| formula | symmetry | method | result | measured |
|---|---|---|---|---|
| B19 TiPt | - | revPBE+D3 | spin moment of Ti 0.00 μB | - |
| half-Heusler TiNiSb | - | r2SCAN | spin moment of Ti 0.00 μB | - |
| C14 TiCr2 | P63/mmc, no. 194 | PBE0 | spin moment of Ti 0.42 μB; spin moment of Cr 2.18 μB | - |
| Ti5Ge3 | P63/mcm, no. 193 | HSEsol | spin moment of Ti 0.00 μB | - |
| Pd2TiIn | Fm-3m, no. 225 | AM05 | spin moment of Ti 0.00 μB | - |
| perovskite YTiO3 | Pnma | HSE06+D3 | spin moment of Ti 0.66 μB | ordered moment 0.753 μB (for Ti, the component along the 7.6 Å axis, at 2 K, by neutron diffraction, on a powder) |
| B2 TiCo | - | PBE0 | spin moment of Ti 0.51 μB; spin moment of Co 1.79 μB | - |
| titanium(III) oxybromide (TiOBr) | Pmmn, no. 59 | optB88-vdW | spin moment of Ti 0.00 μB | - |
| Ti2Ga | P63/mmc, no. 194 | r2SCANh | spin moment of Ti 1.36 μB | - |
| Na2Ti2Sb2O | I4/mmm, no. 139 | HSEsol | spin moment of Ti 0.69 μB | - |
| gamma-titanium monoaluminide | P4/mmm, no. 123 | BLYP | spin moment of Ti 0.00 μB | - |